DFT results

Formula	Space group	Case	Method	Result	observed
A15 IrTi3	Pm-3n	+0.75% uniaxial strain along [110]	r2SCAN	atomic volume 15.6 Å3/atom	unstrained IrTi3 (Pm-3n): volume = 15.71 Å³/atom (diffraction)
Pb2HgO2Cl2	C2/m	+2.4% biaxial strain in the (010) plane	DSH	strong-absorption edge at α = 10 × 10⁴ cm⁻¹ 4.551 eV; R(589 nm) 13.54 %; real part of the complex refractive index at 589 nm 2.165; optical constant k at λ = 589 nm 0.000; real part of the complex refractive index at 193 nm 2.566; optical constant k at λ = 193 nm 1.369	-